Calculated properties

crystal	space group	system	expt.	functional	remark	result
SrHgPBr	Pmm2	uniaxial [001] strain of +2%, laterally clamped	-	PBE	-	average nearest-neighbour interatomic distance 2.809 Å; shortest Sr nearest-neighbour distance 3.074 Å; longest Sr bond length in the first coordination shell 3.267 Å
NaIF2	R-3m	-	-	SevenNet-0 (machine-learned potential)	-	elastic tensor component C11 11.02 GPa; elastic tensor component C12 16.84 GPa; elastic tensor component C13 21.10 GPa; elastic tensor component C33 151.9 GPa; elastic tensor component C44 -0.27 GPa
Ta2MoN3	P-6	-	-	PET-OMat-S (machine-learned potential)	-	elastic tensor component C44 161.8 GPa
ordered WS1.25Se0.75	Pm	Pm-type order, 25% pairs of dissimilar atoms	-	r²SCAN0	-	computed direct gap Eg,dir 2.672 eV
ordered Na0.5Li0.5TaSe3	R3	-	-	LDA	without LO-TO splitting	highest Γ-point phonon frequency 299 cm⁻¹
CuZn2ScSe4	I-42m	-3% biaxial strain in the (001) plane, other dimensions held	-	PBEsol	-	computed energy band gap 1.30 eV
ordered Hf0.25Zr0.25Ti0.5O2	P2	+1% [010] uniaxial strain	-	PET-OMat-S (machine-learned potential)	-	atomic volume 11.6 Å3/atom
MoO3	Cmcm	-	-	r²SCAN+rVV10	-	E − E(Pnma) 23.28 meV/atom
niobium dioxide (NbO2)	C2/m	+1.2% (100) biaxial strain	-	WC	-	density of states within about 0.4 eV of the Fermi energy 0.339 states/eV per atom
CdMnSi2O6	C2/c	-	-	PBE+U	-	magnetic moment per atom 0.50 μ_B/atom
RuO2	P42/mnm	-	volume 10.46 Å³/atom (diffraction)	PET-OMAD-S (machine-learned potential)	-	atomic volume 10.3 Å3/atom
ordered Ga0.75Al0.25N	Cm	-2.4% [001] uniaxial strain	-	PET-OMAD-S (machine-learned potential)	-	strain-induced change in total energy 5.579 meV/atom; uniaxial normal stress (compression negative) -6.587 GPa
wurtzite zinc sulfide	-	-	a = 3.822, c = 6.26 Å (wurtzite, 300 K), density 4.09 g/cm³ (wurtzite 2H, X-ray density)	PBEsol	-	unit-cell parameter a 3.783 Å; unit-cell edge length c 6.211 Å; ρ 4.203 g/cm³; average nearest-neighbour interatomic distance 2.320 Å; shortest Zn nearest-neighbour distance 2.320 Å; longest Zn bond length in the first coordination shell 2.324 Å
ordered Cd0.5Zn0.5O	P-4m2	+1.5% [100] uniaxial strain	-	TPSS	doubtful: so small a gap may close between the k-points	computed energy band gap 0.02 eV
ilmenite-type MnNiO3	R-3	+1.5% uniaxial strain along [1-100]	-	r2SCAN	not the ground state; doubtful	electron band mass 1.74 m₀
Pb3CGe2	P3m1	-	-	LDA	-	heat of formation 0.80 eV per atom
CrAlB3	Cm	-2% biaxial strain in the (001) plane	-	MACE-MPA-0 (machine-learned potential)	-	atomic volume 8.7 Å3/atom
CoNi2Ge6	Immm	fixed CoNi2Si6 cell	-	rSCAN	-	density of states within about 0.2 eV of the Fermi energy 0.201 states/eV per atom
Ni2AgIn3	Cmmm	-	-	PET-OMat-S (machine-learned potential)	-	polycrystalline shear modulus in the Voigt-Reuss-Hill approximation 34.63 GPa; aggregate Young's modulus Y (VRH) 91.49 GPa; Poisson's ratio (Voigt–Reuss–Hill average) 0.321; longitudinal acoustic velocity (polycrystalline average) 4.014 km/s; shear sound speed (polycrystalline) 2.061 km/s; Debye temperature from elastic constants 256.0 K
In2Al4N5P	P3m1	-	-	PBE	-	density of states within about 0.4 eV of the Fermi energy 0.122 states/eV per atom
ordered LiCaAs0.5Sb0.5	P4mm	-	-	PBE	-	atomic volume 30.4 Å3/atom
W2GeSiO8	P3m1	on the lattice of Hf2GeSiO8	-	PW91	-	computed energy band gap 0.00 eV
In2S2Te	I41md	-	-	TPSS	-	atomic volume 33.3 Å3/atom
GeCSi4N8	R3m	-	-	PW91	doubtful: the gap is so narrow that the bands may be crossed or inverted	computed energy band gap 0.11 eV
TaGe	F-43m	-	-	revPBE	-	computed energy band gap 0.00 eV
Na2HgO2	I4/mmm	+1.6% (001) biaxial strain	-	GLLB-SC	-	computed direct gap Eg,dir 4.069 eV
CrNiSe2	P-3m1	-	-	r2SCAN	-	magnetic moment per atom 0.50 μ_B/atom
ordered Ge0.5Si0.5O2	Cmmm	-	-	HSEsol	-	computed direct gap Eg,dir 5.068 eV
K2MgFeF6	Cmmm	-	-	PBE+U	-	largest local spin magnetic moment μ_spin 3.790 μ_B
TiTaNbCo9	P4mm	+0.8% (001) biaxial strain	-	PBEsol	-	density of states within about 0.4 eV of the Fermi energy 1.169 states/eV per atom; strain-induced change in total energy 1.620 meV/atom; ⟨σ∥⟩ (tension positive) 2.990 GPa
InGa3Se2S2	P3m1	+3% biaxial strain in the (0001) plane	-	LDA	-	atomic volume 24.2 Å3/atom
CoPdSbAs	Pmm2	-	-	LAK	-	computed energy band gap 0.00 eV